Computed values

## orthorhombic MgSiN2, Be incorporated on the Mg sublattice, 1 in every 8 substituted
TPSSh results
calculated widest gap near the Fermi level: 5.094 eV
calculated gap between filled and empty levels: 5.094 eV
expt.: undoped MgSiN2 (wurtzite-type superstructure, orthorhombic, Pna21): band gap 5.6 eV (powder, X-ray absorption and emission spectroscopy)

## BaAg2Ge2, (100) film, about 9 Å thick, with Au for the outermost Ag
DFT-PBEsol results
mean distance to the nearest neighbour: 2.741 Å
height between the outermost atoms: 7.098 Å
distance from a replaced site to the nearest atom of the rest of the film: 2.582 Å